Calculated properties

revPBE predicts that intermetallic CuZr [R-3m, no. 166] has a volume per atom of 18 A^3/atom.
r2SCAN gives ordered W0.5Mo0.5N [P-3m1, no. 164] a volume per atom of 10 A^3/atom.
GFN1-xTB (tight binding) gives In3PAs2 [I-4m2, no. 119] a Hill-averaged shear modulus GH of 16.86 GPa, an aggregate Young's modulus Y (VRH) of 46.06 GPa, an elastic stiffness coefficient c11 of 84.23 GPa, an elastic stiffness coefficient c12 of 37.80 GPa, an elastic stiffness coefficient c13 of 49.73 GPa and an elastic stiffness coefficient c33 of 72.93 GPa.
vdW-DF-cx gives lithium iron nickel oxide (Li2FeNiO4) [I-4m2, no. 119] (ε_biax = +0.8% in the (110) plane) an electronic density of states near the Fermi level (within about 0.2 eV) of 0.602 states/eV per atom, a spin polarisation near the Fermi level of -47.42 % and a maximum atom-resolved spin moment of 2.823 Bohr magnetons.
LDA (VWN) gives ordered Hf0.5Ti0.5Ge [Pmma, no. 51] a calculated VBM–CBM gap of 0.0 eV.
MACE-MPA-0 (machine-learned potential) predicts that vanadium molybdenum nitride (VMoN2) [P-3m1, no. 164] (ε_biax = +1.2% in the (0001) plane) has a volume per atom of 10 A^3/atom.
r2SCAN predicts that half-Heusler TaFeSb has a min. optical phonon freq. at Γ (imag. as negative) of 181.7 1/cm.
MACE-MPA-0 (machine-learned potential) gives SrNbRu2Si2 [P4mm] a min. optical phonon freq. at Γ (imag. as negative) of 79.79 1/cm.
revTPSS gives rubidium niobium oxide (Rb3NbO8) [I-42m, no. 121] an electron effective mass of 2.56 mₑ.
r2SCAN predicts that intermetallic TiTa [Pmmn, no. 59] has a volume per atom of 18 A^3/atom.
r2SCAN gives Y2MnCrO6 [P-6m2] a total magnetic moment per atom of 0.7 μB per atom.
PBEsol gives intermetallic CoPtNi2 [Pmmm, no. 47] a total magnetic moment per atom of 0.8 μB per atom.
PBE gives a sheet of Ge2PBr (-2.4% uniaxial strain along a shortest lattice vector) an ionisation energy of 5.5 eV.
r2SCAN+rVV10 predicts that ScIn3O6 [R3] has an electron effective mass of 0.29 mₑ.
PBE gives V7WCN5 [Amm2, no. 38] an electronic density of states near the Fermi level (within about 0.4 eV) of 0.573 states/eV per atom.
PBE predicts that intermetallic PbLi2Sn [Fm-3m, no. 225] has a formation energy from the elements of -0.3 eV atom⁻¹.
BLYP predicts that ordered In0.5Ga0.5N [P3m1, no. 156] has a bulk modulus K of 119 GPa.
r2SCANh gives potassium lanthanum ruthenium oxide (KLaRu2O6) [Amm2, no. 38] a calculated VBM–CBM gap of 0.0 eV.
SevenNet-l3i5 (machine-learned potential) predicts that aluminum indium oxide (AlInO3) [R3c, no. 161] has a min. optical phonon freq. at Γ (imag. as negative) of 145.2 1/cm.
PBE+U gives SrEu2Au2 [R-3] a volume per atom of 33 A^3/atom.
PET-OMat-S (machine-learned potential) gives chromium aluminum niobium selenide (Cr2AlNbSe6) [R3, no. 146] an elastic stiffness coefficient c44 of 42.24 GPa, a ν (Hill average) of 0.230, a polycrystalline longitudinal sound velocity of 4.378 km s⁻¹, a transverse elastic wave velocity in the polycrystal of 2.592 km s⁻¹ and a θD from the mean sound velocity of 310.1 K.
PET-OMat-S (machine-learned potential) gives nickel cadmium germanide (Ni4Cd3Ge3) [P2/m, no. 10] (under an applied pressure of 20 GPa) a volume per atom of 14 A^3/atom.
PET-OMat-S+D3(BJ) (machine-learned potential) predicts that MoSeTe [P-6m2, no. 187] (biaxially strained by +2% in the (0001) plane, cell otherwise fixed) has a strain energy Es of 9.911 meV atom⁻¹ and an average in-plane stress (σxx + σyy)/2 (tensile > 0) of 3.537 GPa.
PBE gives Be3ZnO3Se [Pm] (-1.5% uniaxial strain along [100]) a volume per atom of 11 A^3/atom.
PBE predicts that PtNiAl2 [P21] (remark: doubtful) has an electronic density of states near the Fermi level (within about 0.2 eV) of 0.225 states/eV per atom.
GFN1-xTB (tight binding) gives SnGeSi4 [P-1, no. 2] (ε_[010] = -0.5%, uniaxial) a strain energy Es of 0.201 meV atom⁻¹ and a uniaxial stress (tension positive) of -0.530 GPa.
PET-OMat-S+D3(BJ) (machine-learned potential) predicts that 4H-SiC (ε_biax = -0.8% in the (0001) plane) has a volume per atom of 10 A^3/atom. Experiment gives unstrained SiC (R3m) a volume of 10.35 Å³/atom (diffraction).
r2SCAN predicts that BaSrZr2O6 [Amm2] has a calculated VBM–CBM gap of 3.9 eV.
WC gives intermetallic LaPdGa2 [Cmmm, no. 65] an electronic density of states near the Fermi level (within about 0.2 eV) of 0.631 states/eV per atom.
PBE+D3(BJ) gives MoCrS6 [Pm] a formation energy from the elements of -0.2 eV atom⁻¹.
PBEsol predicts that lead indium niobium oxide (Pb2InNbO6) [P4/mmm, no. 123] has a formation energy from the elements of -1.8 eV atom⁻¹.
PBEsol gives hafnium tantalum carbide (Hf4TaC5) [R-3m, no. 166] (biaxially strained by +2% in the (10-10) plane, cell otherwise fixed) an electronic density of states near the Fermi level (within about 0.2 eV) of 0.214 states/eV per atom and an average in-plane stress (σxx + σyy)/2 (tensile > 0) of 12.38 GPa.